DFT results

Experimentally, S (Fddd) has a volume of 25.78 Å³/atom (diffraction). We ran PBE+D3(BJ) on S (space group C2) and found that its volume is 23.8 Å³/atom.